Computed values

PET-OMat-S (machine-learned potential) run on orthorhombic ZnCoF4 (Cmmm) finished: mean atomic volume = 12 Å^3/atom
EAM (force field) run on monoclinic CoPd2Au2Cu (Pm), +2% biaxial strain parallel to (001) finished: mean atomic volume = 15 Å^3/atom
LDA run on orthorhombic ordered Sb2Se1.5S1.5 (Pmn2_1), -0.8% biaxial strain parallel to (010) finished: mean atomic volume = 25 Å^3/atom
optB88-vdW run on PtNiGe2 (P21/m), -1.5% biaxial strain in the (001) plane finished: mean atomic volume = 15 Å^3/atom
rigid-ion Morse (force field) run on BaCaZr2O6 (I-42m) finished: mean atomic volume = 14 Å^3/atom
r2SCAN run on tetragonal Ca2LaGeP (P4mm) finished: mean atomic volume = 33 Å^3/atom
GFN1-xTB (tight binding) run on rhombohedral Si7C3 (R3m), +1.5% biaxial strain parallel to (0001) finished: mean atomic volume = 15 Å^3/atom
EAM (force field) run on trigonal Ag2AuAl (P3m1), at a pressure of 2.5 GPa (remark: doubtful: it relaxed to a cell whose proportions differ from the given one's by over 8%) finished: mean atomic volume = 17 Å^3/atom
PET-MAD-S 1.6 (machine-learned potential) run on tetragonal ordered Ga0.25Al0.75Sb (P-4m2) finished: mean atomic volume = 29 Å^3/atom
SCC-DFTB (tight binding) run on hcp silver (P6_3/mmc), -0.75% biaxial strain parallel to (0001) finished: mean atomic volume = 19 Å^3/atom; vs measured: unstrained Ag (P63/mmc): volume = 17.81 Å³/atom (diffraction)
PBEsol run on orthorhombic ordered Cd0.5Mg0.5F2 (Cmmm) finished: mean atomic volume = 13 Å^3/atom
r2SCAN run on trigonal NbSi4C5 (P3m1) finished: mean atomic volume = 11 Å^3/atom